Ti4VMo (space group Amm2, orthorhombic) by r2SCAN => V/N 16.1 Å3/atom
Ti3Ni (space group Cmcm, orthorhombic) by SevenNet-l3i5 (machine-learned potential) (remark: doubtful: it relaxed to a cell whose proportions differ from the given one's by over 8%) => V/N 15.5 Å3/atom
NiC2N2SeS (space group Cm, monoclinic) by LDA => V/N 15.3 Å3/atom
Pt3Ga (space group I4/mcm, tetragonal) by MACE-MPA-0 (machine-learned potential) => V/N 15.3 Å3/atom; vs experimental value: Pt3Ga (P4/mbm): volume = 14.76 Å³/atom (diffraction)
La2Os4GaCu3C2 (space group I4mm, tetragonal) by r2SCAN => V/N 15.6 Å3/atom
CuCoSnSe4 (space group Imma) by HSE06 => V/N 20.9 Å3/atom
Zr2Pd2Cu2GaIn (space group P-4m2, tetragonal) by SevenNet-l3i5 (machine-learned potential) => V/N 16.8 Å3/atom
Y2Pd6Sb3 (space group P-62m) by r²SCAN+SOC => V/N 20.6 Å3/atom
YSc2Cu (space group Cmcm) by PET-OMAD-S (machine-learned potential) => V/N 22.1 Å3/atom
VIr2TeSe5 (space group Cm, monoclinic) by SevenNet-0 (machine-learned potential) => V/N 20.8 Å3/atom
Ba5SrTiO8 (space group Immm, orthorhombic) by rigid-ion Morse (force field) => V/N 20.0 Å3/atom
InGa3S6 (space group P1, triclinic) by PET-OMat-S+D3(BJ) (machine-learned potential) => V/N 22.3 Å3/atom